Computed values

zinc-blende ScN, (110) slab, 5.1 Å film | HSE06 | calculated band gap E<sub>g</sub> 1.98 eV; vs experimental value: bulk ScN (Fm-3m): band gap 0.9 eV
Ag (R-3m), (11-20) surface, 8.6 Å film | LDA (VWN) | calculated band gap E<sub>g</sub> 0.00 eV; vs experimental value: bulk Ag (Fm-3m): band gap 0 eV (a metal, no gap)
rutile-type SiO<sub>2</sub> | PBE+D3(BJ) | calculated band gap E<sub>g</sub> 5.15 eV; vs experimental value: optical gap 8.75 eV (single crystal, 290 K, optical absorption threshold)
Ca<sub>2</sub>HfSnO<sub>6</sub> (No. 87) | PBE0 | calculated band gap E<sub>g</sub> 6.64 eV
gamma-TeO2 (P212121), (001) surface, 8.8 Å film | HSE06@PBE | calculated band gap E<sub>g</sub> 4.13 eV; vs experimental value: bulk TeO2 (P41212): optical gap 3.5 eV
orthorhombic InS, (001) slab, 3.9 Å film | HSE06@PBE | calculated band gap E<sub>g</sub> 2.10 eV; vs experimental value: bulk InS (β, orthorhombic, Pnnm): band gap 2.07 eV (indirect)
theta-Al<sub>2</sub>O<sub>3</sub>, (100) slab, 17.2 Å film | HSE06@PBE | calculated band gap E<sub>g</sub> 6.10 eV; vs experimental value: bulk Al2O3 (θ, C2/m): band gap 7.4 eV
ZrSiC<sub>2</sub> (No. 186), (10-10) slab, 11.5 Å film | GLLB-SC | calculated band gap E<sub>g</sub> 0.72 eV
Mg<sub>3</sub>Zn<sub>3</sub>SSe<sub>5</sub> (No. 8), (010) slab, 12.3 Å film | HSE06@PBE | calculated band gap E<sub>g</sub> 3.04 eV
Ga<sub>5</sub>As<sub>4</sub>Sb (No. 44), (100) slab, 8.2 Å film | PBE0@PBE | calculated band gap E<sub>g</sub> 2.15 eV
MgSn<sub>5</sub>O<sub>6</sub> (No. 8) | HSE03 | calculated band gap E<sub>g</sub> 1.16 eV
AlGa<sub>2</sub>As<sub>3</sub> (No. 156) | PBEsol | calculated band gap E<sub>g</sub> 0.70 eV